We ran r²SCAN+rVV10 on orthorhombic Al3F12MgNO (No. 25) and found that its magnetic moment is 0.00 μB/atom.
We ran HSE06+D3 on tetragonal tellurium(IV) oxide (TeO2) (No. 113) and found that its calculated least direct gap is 4.91 eV, its calculated band gap with spin-orbit coupling is 3.69 eV, its density is 5.32 g/cm³ and its energy above competing phases is 25 meV/atom. Experimentally, TeO2 (alpha-TeO2 (paratellurite), P41212) has a smallest direct gap of 3.79 eV (powder, diffuse reflectance spectroscopy). Experimentally, TeO2 (paratellurite, P41212) has a density of 6 g/cm³ (293 K). Experimentally, TeO2 (α, P41212) has an optical gap of 3.75 eV.
When LiPd3H4 (Pbam) is calculated with PBEsol, the formation energy is -0.29 eV/atom.
When trigonal ordered ZnGa0.25Al1.75 (No. 156) is calculated with r²SCAN, the resistivity at 300 K is 5.2 μΩ cm.
When monoclinic C3Mn2U2 (No. 12) is calculated with r²SCAN, the calculated band gap is 0.00 eV.
When La2Mo3O12 (C2/c) is calculated with HSE06, the calculated band gap is 5.26 eV. Experimentally, it has a band gap of 3.6 eV (crystalline La2Mo3O12 with isolated MoO4 tetrahedra, powder, diffuse reflectance).
When Cs3Nb3MoTe8 (P63/mmc) is calculated with r²SCAN+rVV10 with independent particles and HSE06's gap, the spread of the onset of absorption between polarisations is 0.40 eV, the electronic permittivity by independent particles is 11.04, the limiting solar efficiency of a film 500 nm thick is 20.3 % and the absorption coefficient at 589 nm is 21.79 per μm.
We ran r²SCAN on orthorhombic B13Sc5Ta2 (No. 63) and found that its bulk modulus is 224 GPa.
When trigonal CHfMg2N4 (No. 164) is calculated with r²SCAN, the volume is 10.9 Å³/atom.
We ran r²SCAN+rVV10, harmonic on trigonal AgS2Sc (No. 156) (element: Ag) and found that its lowest optical phonon at Γ (negative if imaginary) by r2SCAN is 49 cm⁻¹, its highest phonon at Γ without the LO shift by r2SCAN is 364 cm⁻¹, its lowest phonon among the waves that double the cell (negative if imaginary) by r2SCAN is 15 cm⁻¹, its most imaginary phonon (negative, or 0 if there is none) by r2SCAN is 0 cm⁻¹, its top of the phonon spectrum by r2SCAN is 394 cm⁻¹ and its mean phonon frequency by r2SCAN is 186 cm⁻¹.
When the trigonal Lu5N8TiZr2 (0001) surface (No. 164) is calculated with r²SCAN, the surface energy is 1.69 J/m2.
When tetragonal Na2S4SnZn (No. 121) is calculated with r²SCAN, the density is 3.50 g/cm³, the energy above competing phases is 81 meV/atom and the cohesive energy is 3.27 eV/atom.